DFT results

At the GGA-PBE level, a zinc atom occupying a copper lattice site (Zn$_\text{Cu}$) in tetragonal lanthanum copper silicide LaCu$_{2}$Si$_{2}$ (space group I4/mmm, no. 139) (1 in 10) shows a lattice constant a of 4.164 Å, a lattice constant c of 10.00 Å, a mean distance from the doped site to its 4 nearest neighbours of 2.502 Å and a change in volume per atom of 0.691 %.
According to DFT-LDA, FeB-type titanium monosilicide has a lattice constant a of 6.408 Å, a lattice constant b of 3.594 Å, a lattice constant c of 4.929 Å, a density of 4.445 g/cm³, a mean distance to the nearest neighbour of 2.450 Å and a shortest distance between two atoms of 2.377 Å. Experimentally, it has a = 6.55, b = 3.64, c = 4.99 Å (published cell of synthetic TiSi, on the paper's own axes) and a density of 4.34 g/cm³ (orthorhombic, printed as specific gravity).
According to GGA-PBEsol, a slab cut parallel to the (11$\bar{2}$0) plane of tantalum mononitride (TaN) (about 7 Å thick) has a lattice constant a of 2.873 Å, a lattice constant b of 5.068 Å, a mean distance to the nearest neighbour of 2.134 Å and a height between the outermost atoms of 5.670 Å.
According to DFT-LDA, a tellurium atom occupying an antimony lattice site (Te$_\text{Sb}$) in trigonal ordered Ga$_{0.5}$Al$_{0.5}$As$_{0.5}$Sb$_{0.5}$ (space group P3m1, no. 156) (under -2% of biaxial strain in the (0001) plane (on the ordered crystal's own axes), 1 in 9) has a lattice constant a of 4.034 Å, a lattice constant c of 6.923 Å, a mean distance from the doped site to its 4 nearest neighbours of 2.650 Å and a change in volume per atom of 0.663 %.